Calculated properties

At the r2SCAN level, GdZn3 (Pnma) shows a largest atomic moment of 7.17 μB, a magnetisation of 1.19 T, a size of the spin polarisation at Fermi level of 34 % and a lead of parallel spins over the best other order of 5 meV per magnetic atom. According to r2SCAN, Mn$_2$B$_3$ (Cmcm, orthorhombic) (remark: the magnetic order is undecided) has a largest atomic moment of 2.79 μB, a magnetisation of 0.00 T, a size of the spin polarisation at Fermi level of 0.00 % and a lead of parallel spins over the best other order of -4 meV per magnetic atom. According to r2SCAN, Zn$_7$FeTa$_8$O$_{28}$ (P1, triclinic) (remark: the magnetic order is undecided) has a largest atomic moment of 3.22 μB, a magnetisation of 0.08 T and a lead of parallel spins over the best other order of 0.0 meV per magnetic atom. At the r2SCAN level, scheelite-type yttrium chromate(V) (remark: the magnetic order is undecided) shows a largest atomic moment of 0.78 μB, a magnetisation of 0.17 T and a lead of parallel spins over the best other order of 1 meV per magnetic atom. At the r2SCAN level, ZrAg$_2$ (I4/mmm, tetragonal) shows a largest atomic moment of 0.37 μB, a magnetisation of 0.00 T, a size of the spin polarisation at Fermi level of 0.00 % and a lead of parallel spins over the best other order of -5.9 meV per magnetic atom. According to r2SCAN, gadolinium chromate(V) zircon (remark: the magnetic order is undecided) has a largest atomic moment of 6.89 μB, a magnetisation of 0.14 T and a lead of parallel spins over the best other order of 0.0 meV per magnetic atom. Experimentally, it has an ordered moment of 6.8 μB (for Gd, 2 K, neutron powder diffraction) and a saturation moment per atom of 1.312 μB (powder, 4 K, SQUID magnetometry at 9 T). According to r2SCAN, Ce$_2$NiAl$_4$Ge$_2$ (I4/mmm, tetragonal) has a largest atomic moment of 0.92 μB, a magnetisation of 0.00 T, a size of the spin polarisation at Fermi level of 0.00 % and a lead of parallel spins over the best other order of -20 meV per magnetic atom. According to r2SCAN, Ti$_4$TaMo (C2/m, monoclinic) (remark: the magnetic order is undecided) has a largest atomic moment of 0.22 μB, a magnetisation of 0.00 T, a size of the spin polarisation at Fermi level of 0.00 % and a lead of parallel spins over the best other order of 0.0 meV per magnetic atom. At the r2SCAN level, Y$_{11}$Al$_{20}$WO$_{48}$ (F222, orthorhombic) shows a largest atomic moment of 1.60 μB and a magnetisation of 0.04 T. According to r²SCAN+rVV10, 4Hc-tantalum diselenide (remark: the magnetic order is undecided) has a largest atomic moment of 0.40 μB. At the r²SCAN+U level, nickel tungstate (P2/c, monoclinic) shows a largest atomic moment of 1.70 μB, a magnetisation of 0.00 T and a lead of parallel spins over the best other order of -8 meV per magnetic atom. In the lab, it shows an ordered moment of 2.25 μB (for Ni, by neutron diffraction, on a single crystal). At the r2SCAN level, schafarzikite-type MnSb$_2$O$_4$ shows a largest atomic moment of 4.15 μB, a magnetisation of 0.00 T and a lead of parallel spins over the best other order of -39 meV per magnetic atom. When it is measured, the ordered moment is 4.32 μB (for Mn, at 5 K, by neutron diffraction, on a powder). At the r2SCAN level, Fe9CoAl4 (R-3m) shows a largest atomic moment of 2.69 μB, a magnetisation of 1.58 T, a size of the spin polarisation at Fermi level of 49 % and a lead of parallel spins over the best other order of 38 meV per magnetic atom. According to r2SCAN, ThCo$_2$Sn$_2$ (P4/nmm, tetragonal) has a largest atomic moment of 1.36 μB, a magnetisation of 0.00 T and a size of the spin polarisation at Fermi level of 0.00 %. According to r²SCAN+rVV10, Cr$_3$TeI$_7$ (P3m1, trigonal) has a largest atomic moment of 3.13 μB, a magnetisation of 0.29 T and a lead of parallel spins over the best other order of 3 meV per magnetic atom. At the r2SCAN level, CaIrO3 (Pnma) shows a largest atomic moment of 0.46 μB, a magnetisation of 0.20 T, a size of the spin polarisation at Fermi level of 82 % and a lead of parallel spins over the best other order of 15 meV per magnetic atom. In the lab, CaIrO3 (Cmcm) shows a saturation moment per atom of 0.008 μB (polycrystal, 5 K, SQUID magnetometry). According to r²SCAN+U, manganostibite (Mn$_7$SbO$_8$(AsO$_4$)) (remark: the magnetic order is undecided) has a largest atomic moment of 4.22 μB, a magnetisation of 0.23 T and a lead of parallel spins over the best other order of -42 meV per magnetic atom. According to r2SCAN, CoZn3 (I4/mmm) has a largest atomic moment of 1.28 μB, a magnetisation of 0.24 T, a size of the spin polarisation at Fermi level of 53 % and a lead of parallel spins over the best other order of 10 meV per magnetic atom. At the r2SCAN level, Na$_7$Ti$_{16}$O$_{32}$ (I$\bar{4}$2m, tetragonal) (remark: the magnetic order is undecided) shows a largest atomic moment of 0.24 μB, a magnetisation of 0.05 T, a size of the spin polarisation at Fermi level of 50 % and a lead of parallel spins over the best other order of 1 meV per magnetic atom. According to r²SCAN+rVV10, MnBr2 (P-3m1) has a largest atomic moment of 4.49 μB, a magnetisation of 0.00 T and a lead of parallel spins over the best other order of -4 meV per magnetic atom. As measured, MnBr2 (P-3m1) has an ordered moment of 5 μB (trigonal, for Mn, 1.35 K). According to r²SCAN+U, FeTi$_2$O$_2$(PO$_4$)$_2$ (P2$_1$/c, monoclinic) (remark: the magnetic order is undecided) has a largest atomic moment of 3.49 μB, a magnetisation of 0.27 T and a lead of parallel spins over the best other order of 0.0 meV per magnetic atom. According to r2SCAN, Ti$_2$V$_2$Co (I4/mmm, tetragonal) (remark: the magnetic order is undecided) has a largest atomic moment of 1.19 μB, a magnetisation of 0.00 T, a size of the spin polarisation at Fermi level of 0.00 % and a lead of parallel spins over the best other order of -3 meV per magnetic atom. At the r²SCAN+rVV10 level, Fe6CoSi (R3m) shows a largest atomic moment of 2.81 μB, a magnetisation of 2.13 T, a size of the spin polarisation at Fermi level of 34 % and a lead of parallel spins over the best other order of 48 meV per magnetic atom. According to r2SCAN, Bi$_4$RhGe$_5$O$_{18}$ (P1, triclinic) (remark: the magnetic order is undecided) has a largest atomic moment of 0.44 μB, a magnetisation of 0.03 T and a lead of parallel spins over the best other order of 0.0 meV per magnetic atom. At the PBEsol level, Sr$_7$Mg$_{16}$NiP$_{16}$ (Cm, monoclinic) shows a largest atomic moment of 0.84 μB, a magnetisation of 0.00 T and a lead of parallel spins over the best other order of -38 meV per magnetic atom. At the r2SCAN level, SrRuO$_4$ (I4$_1$/a, tetragonal) shows a largest atomic moment of 0.80 μB, a magnetisation of 0.00 T and a lead of parallel spins over the best other order of -9 meV per magnetic atom. At the r2SCAN level, Sc7Sb2Te2 (Imm2) shows a largest atomic moment of 0.43 μB, a magnetisation of 0.00 T, a size of the spin polarisation at Fermi level of 0.00 % and a lead of parallel spins over the best other order of -29 meV per magnetic atom. According to r2SCAN, Ti$_6$C$_2$N (C2/m, monoclinic) has a largest atomic moment of 0.04 μB, a magnetisation of 0.04 T and a size of the spin polarisation at Fermi level of 5 %. According to r2SCAN, Gd8BiAl7O24 (#2) (remark: the magnetic order is undecided) has a largest atomic moment of 6.86 μB, a magnetisation of 0.00 T and a lead of parallel spins over the best other order of -2 meV per magnetic atom. According to r²SCAN+U, FeAlTiO$_5$ (C2/m, monoclinic) has a largest atomic moment of 3.86 μB, a magnetisation of 0.00 T and a lead of parallel spins over the best other order of -110 meV per magnetic atom. According to r2SCAN, gadolinium pyrosilicate (P2$_1$/c, monoclinic) (remark: the magnetic order is undecided) has a largest atomic moment of 6.88 μB, a magnetisation of 0.00 T and a lead of parallel spins over the best other order of -1 meV per magnetic atom. At the r2SCAN level, GdSeF (P4/nmm) shows a largest atomic moment of 6.93 μB, a magnetisation of 0.00 T and a lead of parallel spins over the best other order of -1 meV per magnetic atom.